MACE-MPA-0 (machine-learned potential) run on melonite (NiTe2) finished: V/N = 23.4 A^3/atom; vs expt.: volume = 22.94 Å³/atom (diffraction)
r²SCAN run on cubic FeMo (Pm-3m, no. 221), superlattice, 1/1 stacking finished: density of states within about 0.4 eV of the Fermi energy = 0.646 states/eV per atom, spin polarization around the Fermi energy = 26.08 %, largest local spin magnetic moment μ_spin = 2.829 μB
PBE+D3(BJ) run on BiInSeTe2, free-standing 2D crystal, parallel-stacked bilayer, Te on top of Se finished: bilayer E_bind per unit area = 0.410 J/m²
LDA run on trigonal CdHgSe2 (P3m1, no. 156), superlattice, 2/2 stacking finished: V/N = 27.8 A^3/atom
LAK run on orthorhombic TaNbCN (Pmm2, no. 25), superlattice, 1/1 stacking finished: density of states within about 0.4 eV of the Fermi energy = 0.488 states/eV per atom
revPBE+D3(BJ) run on InS, free-standing 2D crystal finished: calculated direct gap Eg,dir = 2.044 eV
GGA-PBE run on MoSe2, free-standing 2D crystal, 2L, θ = 180°, Se-over-hollow registry finished: conduction band minimum below the vacuum level = 3.91 eV
GGA-PBEsol run on monoclinic Mg3SbAs (P2/c, no. 13), superlattice, 2/2 stacking finished: average distance from Sb to its 7 nearest neighbors = 2.943 Å, average distance from As to its 7 nearest neighbors = 2.775 Å
PBE+D3(BJ) run on InGaSSe, free-standing 2D crystal, 2L, θ = 180°, Se-over-hollow registry finished: ionization potential = 5.78 eV
LDA run on GeBiSbS4, free-standing 2D crystal (remark: doubtful: the gap is so narrow that the bands may be crossed or inverted) finished: calculated band gap Eg = 0.02 eV
GFN1-xTB (tight binding) run on orthorhombic SiGe (Pmma, no. 51), superlattice, 1/1 stacking finished: V/N = 23.1 A^3/atom
rVV10 run on NbWTa2S3Te3Se2 (P3m1), 1 + 1 superlattice finished: enthalpy of formation = -0.61 eV per atom
rev-vdW-DF2 run on trigonal NbMoSSeTe2 (P3m1, no. 156), superlattice, 2/2 stacking finished: density of states within about 0.4 eV of the Fermi energy = 0.454 states/eV per atom, spin polarization around the Fermi energy = -2.59 %, largest local spin magnetic moment μ_spin = 0.151 μB
r²SCAN+rVV10 run on LaPtSi (I41md) finished: calculated band gap Eg = 0.00 eV; vs expt.: band gap = 0 eV (tI12, a metal, no gap)
WC run on PtSe2, sheet finished: conduction band minimum below the vacuum level = 4.32 eV
AM05 run on orthorhombic InGaSb2 (C222, no. 21) (remark: doubtful: it includes the strain energy of another functional's geometry) finished: enthalpy of formation = 0.01 eV per atom